Calculated properties

Calculations on SnCs2GeBr3Cl3 (No. 47) ((001)-plane biaxial strain: +3%) with GGA-PBEsol yield a mean in-plane stress (negative in compression) of 1.603 GPa.

With PBE+D3, we obtain for β-germanium nitride (No. 176) (remark: doubtful: it includes the strain energy of another functional's geometry) a total-energy difference E − E_P31c of 2.44 meV/atom.

Calculations on Zn2SSe (No. 156) (pressure: 3 GPa) with GGA-PBEsol yield an atomic volume of 20.0 Å3/atom.

Calculations on copper gallium oxide (No. 107) with r2SCAN+D3(BJ) yield a density of states N(E) averaged over approximately EF ± 0.2 eV of 0.473 states/eV per atom and a mean carrier speed at the Fermi energy of 3.548 10⁵ m/s.

With WC, we obtain for SnGeSi2O8 (Pmmm) (remark: doubtful: it includes the strain energy of another functional's geometry) an E_f of -2.08 eV/atom.

With GGA-PBE, we obtain for Ga2In2SeTe3 (No. 42) ((001)-plane biaxial strain: -2.25%) an E_strain of 5.418 meV/atom and a mean in-plane stress (negative in compression) of -1.302 GPa.

With PBE+D3(BJ), we obtain for 1T-HfSe2 (P-3m1) an atomic volume of 24.2 Å3/atom.

With GGA-PBE, we obtain for a two-dimensional structure of MgCdCl4 (both in-plane lattice constants changed by +0.8%) an E_strain of 0.234 meV/atom and a mean in-plane stress (σxx + σyy)/2 (negative in compression) of 0.338 N/m.

Calculations on Zn3CdS4 (No. 6) with PBE0@PBE yield a theoretical Eg of 3.70 eV. In the lab, Cd0.25Zn0.75S (alloy, P63mc) shows a band gap of 3.2 eV (film, optical absorption).

With GGA-PBEsol, we obtain for NbMoO4 (No. 65) a density of states N(E) averaged over approximately EF ± 0.2 eV of 0.589 states/eV per atom.

With r²SCAN, we obtain for NiCoPd2O4 (No. 10) a density of states N(E) averaged over approximately EF ± 0.2 eV of 0.413 states/eV per atom, a spin polarisation in the vicinity of the Fermi level of 75.90 % and a largest single-site spin moment (m_max) of 1.051 μ_B.

Calculations on Ni2Al3 (No. 166) with EAM (force field) (remark: doubtful: it relaxed to a cell whose proportions differ from the given one's by over 8%) yield an atomic volume of 14.4 Å3/atom.

With RPBE, we obtain for B2 ZrCu an E_f of -0.08 eV/atom.

Calculations on NiMn3P2 (No. 26) with GGA-PBE yield a largest single-site spin moment (m_max) of 2.700 μ_B.

Calculations on zinc-blende BP (F-43m) (-2% uniaxial strain along [110]) with GGA-PBE yield an atomic volume of 11.6 Å3/atom. Measurements on unstrained BP (F-43m) find a volume of 11.68 Å³/atom (diffraction).

With GGA-PBEsol, we obtain for Ta2HfO6 (No. 164) a density of states N(E) averaged over approximately EF ± 0.2 eV of 0.284 states/eV per atom.